When KNbSe3 (Amm2) is calculated with hybrid DFT (HSE06) (remark: doubtful: the gap is so narrow that the bands may be crossed or inverted), the theoretical smallest direct gap is 1.296 eV. We ran HISS on Ag2ZnSnSTe3 (Cm) and found that its theoretical smallest direct gap is 0.861 eV and its hole mass (harmonic mean over directions) is 0.265 m_e. Experiment gives LaOBr (P4/nmm) an optical gap of 5.35 eV (powder, diffuse reflectance edge). We ran hybrid DFT (HSE06) on LaOBr (lanthanum oxybromide) (P4/nmm) and found that its theoretical smallest direct gap is 5.337 eV. We ran DD-RSH-CAM on NaLiSrBr4 (Cm) (P = 4 GPa) and found that its theoretical smallest direct gap is 7.227 eV.